{"formula": "WO3", "sg": "P4/nmm", "lab value": "WO3 (P21/c): bulk modulus 27 GPa", "xc": "PET-MAD-S 1.6 (machine-learned potential)", "bulk modulus [GPa]": 147}
{"formula": "TaNaSe3", "sg": "R3c, No. 161", "xc": "MS2", "remark": "doubtful: it includes the strain energy of another functional's geometry", "formation energy [eV per atom]": -0.7}
{"formula": "1T-HfS2", "sg": "P-3m1", "case": "+1.12% shear strain between [1-100] and [11-20]", "lab value": "unstrained HfS2 (P-3m1): highest zone-centre phonon 336 cm⁻¹ (single crystal, Raman scattering)", "xc": "LDA", "remark": "without LO-TO splitting", "highest zone-center phonon frequency [cm⁻¹]": 336}
{"formula": "YGaN2", "sg": "P3m1, No. 156", "xc": "GGA-PBEsol", "remark": "doubtful", "hole mass (harmonic mean over directions) [m_e]": 1.681}
{"formula": "GeSn4S2Te3", "sg": "I4mm", "xc": "SevenNet-l3i5 (machine-learned potential)", "volume [Å³ per atom]": 29}
{"formula": "cubic Laves phase Mg2Th", "xc": "LDA", "density of states within about 0.2 eV of the Fermi level [states/eV per atom]": 0.894}
{"formula": "Sn2GeSi", "sg": "Pmm2, No. 25", "xc": "PW91", "volume [Å³ per atom]": 29}
{"formula": "CoPd5Si2Ge", "sg": "Amm2, No. 38", "xc": "GGA-PBEsol", "calculated band gap [eV]": 0.0}
{"formula": "GaAlSbBi", "sg": "P3m1, No. 156", "case": "-1.5% biaxial strain in the (0001) plane", "xc": "WC", "calculated band gap [eV]": 0.0}
{"formula": "GaInPSb", "sg": "Pmm2, No. 25", "case": "-0.8% biaxial strain in the (001) plane", "xc": "PET-OMAD-S+D3(BJ) (machine-learned potential)", "lowest optical phonon at the zone centre (negative if imaginary) [cm⁻¹]": 50.06}
{"formula": "SnIn4Ag2", "sg": "I4mm, No. 107", "case": "+2.4% biaxial strain in the (100) plane", "xc": "GGA-PBEsol", "density of states within about 0.2 eV of the Fermi level [states/eV per atom]": 0.443, "energy relative to the unstrained cell [meV/atom]": 5.733, "mean in-plane stress, positive in tension [GPa]": 1.608}
{"formula": "NiAs-type CuSn", "case": "-0.5% uniaxial strain along [0001]", "xc": "PBEsol+D3(BJ)", "density of states within about 0.2 eV of the Fermi level [states/eV per atom]": 0.317, "mean Fermi velocity [10⁵ m/s]": 11.27}
{"formula": "wurtzite AlAs", "case": "+1% biaxial strain in the (0001) plane", "lab value": "unstrained AlAs (zinc blende, F-43m): highest zone-centre phonon 363 cm⁻¹ (Raman)", "xc": "CHGNet 0.3.0 (machine-learned potential)", "remark": "without LO-TO splitting", "highest zone-center phonon frequency [cm⁻¹]": 223}
{"formula": "Ga2InN3", "sg": "I-4m2, No. 119", "case": "-2% uniaxial strain along [001]", "xc": "GGA-PBE", "mean electron effective mass [electron masses]": 0.07}
{"formula": "HfO2", "sg": "Pca21", "xc": "MS2", "remark": "doubtful: it includes the strain energy of another functional's geometry", "energy relative to the P21/c structure [meV/atom]": 21.90}
{"formula": "BiAlCr2", "sg": "P21, No. 4", "case": "+2% biaxial strain in the (001) plane", "xc": "LDA", "volume [Å³ per atom]": 16}
{"formula": "Ni9PtFe2", "sg": "P4/mmm, No. 123", "xc": "EAM (force field)", "shear modulus (Hill average) [GPa]": 70.75, "Young's modulus (Hill average) [GPa]": 187.2, "elastic constant C11 [GPa]": 228.1, "elastic constant C12 [GPa]": 150.4, "elastic constant C13 [GPa]": 154.3, "elastic constant C33 [GPa]": 211.7}
{"formula": "ZrHf2O6", "sg": "P-3m1, No. 164", "case": "at 5 GPa", "xc": "GGA-PBE", "mean electron effective mass [electron masses]": 1.01}
{"formula": "Al2O3", "sg": "R-3, No. 148", "lab value": "Al2O3 (R-3c): volume 8.47 Å³/atom (diffraction)", "xc": "LDA", "volume [Å³ per atom]": 9}
{"formula": "MnMgB3O7", "sg": "Cmme, No. 67", "xc": "PBE+U", "largest spin moment on one atom [μB]": 3.880}
{"formula": "SiSn", "sg": "P63mc", "case": "at 8 GPa", "xc": "GGA-PBEsol", "lattice constant a [Å]": 4.095, "lattice constant c [Å]": 20.09, "density [g/cm³]": 5.012, "mean distance to the nearest neighbour [Å]": 2.506, "shortest distance from Si to its first shell of neighbours [Å]": 2.505, "longest distance from Si to its first shell of neighbours [Å]": 2.522}
{"formula": "Sc3Y2N5", "sg": "R-3m, No. 166", "xc": "r²SCAN", "remark": "doubtful: it includes the strain energy of another functional's geometry", "formation energy [eV per atom]": -2.1}
{"formula": "Ti2SiGe", "sg": "P-6m2", "case": "-2% biaxial strain in the (11-20) plane", "xc": "GGA-PBEsol", "volume [Å³ per atom]": 17}
{"formula": "Hf2N", "sg": "P42/mnm", "xc": "PET-OMat-S (machine-learned potential)", "volume [Å³ per atom]": 16}